DFT results

| Crystal | Space group | Case | measured | Theory | Remark | Calculated energy gap [eV] |
|---|---|---|---|---|---|---|
| VNbO₄ | No. 115 | - | - | TPSS | - | 0.0 |
| SrPbW₂Se₈ | No. 82 | - | - | DFT-HSE06 | - | 1.2 |
| Ta₃Pt₅ | No. 65 | - | - | DFT-HSE06 | - | 0.0 |
| La5Ga4 | C2/m | on the lattice of La5Si4 | - | DFT-HSE06 | - | 0.0 |
| 3R-WS₂ | No. 160 | +1.5% [11̄00] uniaxial strain, lateral dimensions fixed | unstrained WS2 (3R, R3m): optical gap = 2.07 eV | SG4 | - | 1.1 |
| Pb₃SeTe₂ | No. 164 | - | - | WC | - | 0.6 |
| kyanite (Al2SiO5) | P-1 | -3.6% biaxial strain in the (100) plane, other dimensions held | unstrained Al2SiO5 (kyanite, P-1): band gap = 9.4 eV (300 K, normal-incidence specular reflectance) | HSEsol | - | 8.3 |
| C₆H₇N₃OS | No. 14 | external pressure of 1 GPa | - | DFT (LDA) | - | 2.3 |
| GeSnC | No. 43 | - | - | HISS | - | 0.0 |
| AlGaSSe₂ | No. 8 | Cm chemical order, 57% hetero-pairs | - | DFT-HSE06 | - | 2.7 |
| ZrV₂WN₂ | No. 119 | - | - | PBEsol+DMFT | - | 0.0 |
| PtZrSnSe6 | P-31c | - | - | r2SCAN+rVV10 | - | 0.7 |
| Ru4Rh3Co | Pm | - | - | PBEsol+DMFT | - | 0.0 |
| elpasolite Cs₂KVF₆ | - | - | - | DFT-PBEsol | - | 0.0 |
| C₂H₆IAs | No. 61 | - | - | DD-PBE0+SOC | - | 4.9 |
| Cu₇Ag | No. 187 | under biaxial strain of +1.5% in the (101̄0) plane | - | DFT-r2SCAN | - | 0.0 |
| AuAgC₄N₄ | No. 13 | - | - | DD-r2SCANH | - | 5.3 |
| Cs₂LiTiCl₆ | No. 164 | - | - | PBEsol0 | - | 3.3 |
| Sc₂Sn₂O₇ | No. 227 | - | - | r2SCAN0 | - | 5.7 |
| CaCO₃ | No. 155 | - | - | vdW-DF-cx | - | 5.0 |
| IrRu₄Ag | No. 156 | keeping the IrCo₄Ag lattice | - | TPSS | - | 0.0 |
| CaIn₂Te₄ | No. 97 | under biaxial strain of -3% in the (001) plane | - | revTPSS | - | 0.8 |
| CoCu | No. 164 | external pressure of 15 GPa | - | PBEsol+DMFT | - | 0.0 |
| CrCo | No. 123 | - | - | HSE03 | - | 0.0 |
| Bi₂OS₂ | No. 129 | - | band gap = 0.99 eV (tetragonal layered, CeOBiS2 type, powder, diffuse reflectance) | DD-r2SCANH | - | 1.3 |
| Hg₃ZnTe₄ | No. 38 | - | - | DFT-r2SCAN | doubtful | 0.0 |
| TiMnPtIn | F-43m | - | - | DFT-r2SCAN | doubtful | 0.0 |
| C₇H₈N₄Te | No. 4 | - | - | r2SCAN+D3(BJ) | doubtful: the cell isn't fully relaxed | 1.7 |
| C₁₄H₈Se₂ | No. 61 | external pressure of 2 GPa | - | DFT (LDA) | - | 2.3 |
| NaLi₂LaBi₂ | No. 164 | - | - | DFT-HSE06 | - | 0.4 |
| BaCu2S2 | I4/mmm | - | BaCu2S2 (phase not stated): band gap = 2.3 eV | DFT-PBEsol | - | 0.3 |
| CrIn | No. 129 | - | - | DFT-PBEsol | not the ground state; doubtful | 0.0 |